At the PBEsol level, ordered TiSi₀.₅Ge₀.₅ [Pmmm, #47] (-1% uniaxial strain along [001]) shows a maximum distance from Ge to its first-shell neighbors of 2.867 Å and an average strain perpendicular to the loading direction of 0.296 %.

At the PBE level, PtNi [P3m1, #156] (-0.8% biaxial strain in the (11-20) plane) shows a net magnetization of 0.49 μB per atom. Measurements on unstrained Ni0.5Pt0.5 (alloy, Fm-3m) find a saturation moment per atom of 0.22 μB (average moment per atom).

At the WC level, Zn₃AuB [P6/mmm, #191] (at 6 GPa) shows an electronic density of states near the Fermi level (within about 0.2 eV) of 0.169 states/eV per atom.

According to r2SCAN+rVV10, SnPbSSe [Amm2, #38] has a hole effective mass (harmonic mean over directions) of 0.166 mₑ.

At the MACE-MPA-0 (machine-learned potential) level, Sc2GaAlO6 [R3] shows a VRH shear modulus G of 84.42 GPa, a VRH Young's modulus of 220.1 GPa, a C11 of 322.0 GPa, a C12 of 149.7 GPa, a C13 of 110.4 GPa and a C33 of 300.7 GPa.

At the LDA level, ordered In₀.₅Ga₀.₅Bi [R3m, #160] (-1.6% biaxial strain in the (0001) plane) shows a strain perpendicular to the (0001) plane of 1.173 %.

At the PBE level, ordered Sn₀.₃₇₅Si₀.₁₂₅Ge₀.₅ [P3m1, #156] (+1% biaxial strain in the (0001) plane) shows a lattice parameter a of 4.320 Å, a c of 14.02 Å, a calculated density of 4.944 g/cm^3, an average distance from each atom to its closest neighbor of 2.597 Å, a d_min(Sn–first shell) of 2.619 Å and a maximum distance from Sn to its first-shell neighbors of 2.714 Å.

According to PBEsol, Cr₂Mo₅ [Fmmm, #69] (+2% biaxial strain in the (001) plane) has a V/N of 14.5 Å^3/atom.